Computed values

At the DFT (PBEsol) level, neutral B_i in WMoB in P3m1, No. 156 (27 atoms per supercell) shows a mean density of states in a window of roughly ±0.4 eV centred on E_F of 0.415 states/eV per atom.

According to DFT (PBEsol), a (010)-oriented surface of MnP-type NiGe (film 3.5 angstroms in thickness) has a mean density of states in a window of roughly ±0.4 eV centred on E_F of 0.681 states/eV per atom.

According to DFT (PBEsol), B_C in Ti2CSn MAX phase (doped with 25% boron, biaxially strained by +1.6% in the ordered crystal's own (0001) plane) has a mean density of states in a window of roughly ±0.4 eV centred on E_F of 0.448 states/eV per atom.

According to PET-OMat-S (machine-learned potential), PdNiGeSi in P21/m, No. 11 has an atomic volume of 14.4 Å^3/atom.

According to DFT (PBEsol), Li2ClBr in P3m1, No. 156 has an atomic volume of 22.3 Å^3/atom.

According to MACE-MPA-0 (machine-learned potential), a (11-20)-oriented surface of In2CuIrSn2 in R-3m, No. 166 (film 4.5 angstroms in thickness) has a γ_surf of 0.64 J m⁻².

According to DFT (PBEsol), neutral Sr_Mg in LiSr4Mg in I422, No. 97 (24 atoms per supercell) has a mean density of states in a window of roughly ±0.4 eV centred on E_F of 1.189 states/eV per atom.

According to RPBE, a (100)-oriented surface of BaFe2PAs in I4mm, No. 107 (film 5.8 angstroms in thickness) (remark: doubtful: it includes the strain energy of another functional's geometry) has a γ_surf of 1.34 J m⁻².

At the DFT (PBE) level, neutral V_N (next to 3 Si and 1 Zn) in ZnSiN2 in R3m, No. 160 (28 atoms per supercell) shows a total spin magnetic moment of the cell of 1 μB and a maximum site-projected spin moment of 0.088 μB.

At the DFT (PBEsol) level, a (11-20)-oriented surface of Cd2PI in P3m1, No. 156 (film 8.7 angstroms in thickness) shows a calculated smallest valence-to-conduction band gap at the same k-point of 1.343 eV.

According to DFT (PBE), BaCr2As2 in I4/mmm (remark: not the ground state; doubtful: it includes the strain energy of another functional's geometry) has an E_f of -0.47 eV/atom.

According to DFT (PBEsol), Zn3GaBN4 in Cc, No. 9 has a calculated band-gap energy of 0.76 eV.

At the DFT (PBE) level, Cl_S in chalcopyrite CuBS2 (1 of 16 replaced) shows a unit cell dimension a of 5.052 Å, a unit-cell edge length c of 9.181 Å, an average bond length at the dopant site (2 nearest neighbors) of 2.172 Å and a relative change in mean atomic volume of 1.946 %.

At the MACE-MPA-0 (machine-learned potential) level, Fe2CoNi in P4/mmm, No. 123 shows an atomic volume of 11.5 Å^3/atom.

According to PET-MAD-S 1.6 (machine-learned potential), Al6P2As3Sb in Cm, No. 8 has a G_VRH of 39.42 GPa, a Young's modulus (Voigt–Reuss–Hill average) of 99.09 GPa, a Γ-point frequency of the computational cell's topmost phonon branch of 413.7 cm-1, a Poisson's ratio (Hill) of 0.257, an estimated Vickers hardness (empirical correlation) of 5.952 GPa and a longitudinal wave velocity of the polycrystalline aggregate of 5.944 km s⁻¹.

At the HSE06@PBE level, YIn2GaN4 in Cm, No. 8 shows a calculated smallest valence-to-conduction band gap at the same k-point of 1.493 eV.

According to DFT (LDA), a (111) film of K (about 12 Å thick) (remark: doubtful) has a mean density of states in a window of roughly ±0.2 eV centred on E_F of 0.870 states/eV per atom.

At the DFT (PBE) level, a neutral Ni vacancy in RuNi2AgAl4 in R-3m (32-atom cell) shows an avg. 1NN radial relaxation around the defect (+ outward, − inward) of -0.007 Å and a largest displacement magnitude among host-lattice atoms of 0.160 Å.

Experimentally, the (110) surface of GaP (F-43m) has a surface energy of 1.9 J/m² (zinc-blende, (110) face). According to DFT (PBE), the (110) surface of zinc-blende GaP in F-43m (15.4 Å film) (remark: doubtful: it includes the strain energy of another functional's geometry) has a γ_surf of 0.75 J m⁻².

At the r²SCAN+D3(BJ) level, the (11-20) surface of In3P2As in P3m1 (8.5 Å film) (remark: doubtful: it includes the strain energy of another functional's geometry) shows a γ_surf of 0.77 J m⁻².

Experiment gives GaTe (P63/mmc) a smallest direct gap of 1.45 eV (film, optical transmission). At the HSE06@PBE level, a two-dimensional structure of ε-GaTe in P-6m2, No. 187 (2 monolayers) shows a calculated smallest valence-to-conduction band gap at the same k-point of 2.008 eV.

At the DFT (PBE) level, a (110)-oriented surface of TaCo2Al in P4/mmm, No. 123 (film 7.9 angstroms in thickness) shows a calculated band-gap energy of 0.00 eV.

According to PET-MAD-S 1.6 (machine-learned potential), ScBSe3 in I-4m2, No. 119 has a G_VRH of 43.16 GPa, a Young's modulus (Voigt–Reuss–Hill average) of 109.5 GPa, a second-order elastic constant C11 of 151.9 GPa, a second-order elastic constant C12 of 70.56 GPa, a second-order elastic constant C13 of 30.11 GPa and a second-order elastic constant C33 of 148.0 GPa.

According to PET-OMat-S (machine-learned potential), neutral V_Al (site 4 of 4) in CuAl7 in C2/m, No. 12 (24-atom supercell, Al-rich conditions) has a defect formation enthalpy ΔH_f of 0.57 eV.

According to PBE+D3(BJ), Te_S (site 4 of 7) in Sn4S7Se in P1, No. 1 (1 of 14 replaced) has a substitution energy E_sub of 0.89 eV.

According to DFT (PBEsol), a slab cut parallel to the (001) plane of HfSi2 (thickness t ≈ 9 Å) has a mean density of states in a window of roughly ±0.2 eV centred on E_F of 0.343 states/eV per atom.

According to DFT (PBE), neutral V_Si (site 1 of 2) in GeSi5N8 in I-4, No. 82 (28 atoms per supercell) has a total spin magnetic moment of the cell of 4 μB and a maximum site-projected spin moment of 0.481 μB.

At the DFT (PBE) level, Zn_In in AlIn in P4/mmm, No. 123 (1 of 16 replaced) shows a mean density of states in a window of roughly ±0.4 eV centred on E_F of 0.475 states/eV per atom.

As measured, bulk Li3Bi (Fm-3m) has a band gap of 0.7 eV (thermal gap). According to hybrid DFT (HSE06), the (10-10) surface of Li3Bi in P63/mmc (8.3 Å film) has a calculated band-gap energy of 0.38 eV.

Experimentally, SnS2 (P-3m1) has an electron affinity of 4.16 eV (single crystal, 300 K, slight surface contamination, possible band bending, XPS and IPES). At the r²SCAN+rVV10 level, a sheet of 4H-SnS2 in P63mc (5 layers) (remark: doubtful) shows an electron affinity (EA) of 5.40 eV.

As measured, undoped BN (h-BN, P63/mmc) has a band gap of 5.9 eV (approximate). At the DFT (PBEsol) level, Si_B in wurtzite BN (1 of 18 replaced) shows a calculated maximum bandgap in the neighbourhood of the Fermi energy of 4.447 eV and a calculated HOMO-LUMO gap of 0.000 eV.

According to DFT (r2SCAN), a slab cut parallel to the (111) plane of Ag (~12 Å thick, outermost Ag replaced by Au) has an electron work function of 4.98 eV.